Calculated properties

Task: estimate the PET-OMat-S (machine-learned potential) result for Na<sub>4</sub>HgSb<sub>2</sub> [R-3m, #166].
Answer: second-order elastic constant C<sub>44</sub> 2.98 GPa, ν<sub>VRH</sub> 0.295, longitudinal wave velocity of the polycrystalline aggregate 2.697 km s⁻¹, polycrystalline transverse sound velocity 1.455 km s⁻¹ and Debye temperature from elastic constants 148.4 K

Task: estimate the PET-OMat-S (machine-learned potential) result for Mg<sub>4</sub>Cd<sub>4</sub>S<sub>5</sub>Se<sub>3</sub> [R3m, #160].
Answer: second-order elastic constant C<sub>44</sub> 14.64 GPa, ν<sub>VRH</sub> 0.349, longitudinal wave velocity of the polycrystalline aggregate 4.382 km s⁻¹, polycrystalline transverse sound velocity 2.111 km s⁻¹ and Debye temperature from elastic constants 238.5 K

Q: What does PET-MAD-S 1.6 (machine-learned potential) give for InAl<sub>2</sub>BAs<sub>4</sub> [P3m1, #156]?
A: The second-order elastic constant C<sub>44</sub> is 33.82 GPa, the ν<sub>VRH</sub> is 0.272, the empirically estimated Vickers hardness is 5.965 GPa, the longitudinal wave velocity of the polycrystalline aggregate is 5.272 km s⁻¹, the polycrystalline transverse sound velocity is 2.952 km s⁻¹ and the Debye temperature from elastic constants is 349.4 K.

Q: What does GFN1-xTB (tight binding) give for InAl<sub>2</sub>P<sub>2</sub>As [I-4m2, #119]?
A: The second-order elastic constant C<sub>44</sub> is 37.84 GPa.

Q: What does EAM (force field) give for Ti<sub>2</sub>W<sub>2</sub>CoCu<sub>3</sub> [I4mm, #107] (remark: doubtful: it relaxed to a cell whose proportions differ from the given one's by over 8%)?
A: The second-order elastic constant C<sub>44</sub> is 93.63 GPa.

Task: estimate the DFT (PBEsol) result for wurtzite indium nitride (remark: doubtful).
Answer: second-order elastic constant C<sub>44</sub> 45.79 GPa, ν<sub>VRH</sub> 0.332, empirically estimated Vickers hardness 7.741 GPa, longitudinal wave velocity of the polycrystalline aggregate 5.438 km s⁻¹, polycrystalline transverse sound velocity 2.728 km s⁻¹ and Debye temperature from elastic constants 365.1 K
Experiment gives InN (P63mc) a Vickers hardness of 11.2 GPa and a Debye temperature of 660 K (wurtzite, calorimetric, calorimetry). Experiment gives InN (P63mc) a C44 of 55 GPa (film, grazing-incidence inelastic x-ray scattering).

Q: What does PET-OMat-S (machine-learned potential) give for FePd<sub>6</sub>In [P4/mmm, #123]?
A: The second-order elastic constant C<sub>44</sub> is 73.74 GPa, the ν<sub>VRH</sub> is 0.345, the longitudinal wave velocity of the polycrystalline aggregate is 4.447 km s⁻¹, the polycrystalline transverse sound velocity is 2.165 km s⁻¹ and the Debye temperature from elastic constants is 290.2 K.

Task: estimate the PET-OMAD-S (machine-learned potential) result for Pt<sub>6</sub>GeSb [I4mm, #107].
Answer: second-order elastic constant C<sub>44</sub> 41.35 GPa and ν<sub>VRH</sub> 0.415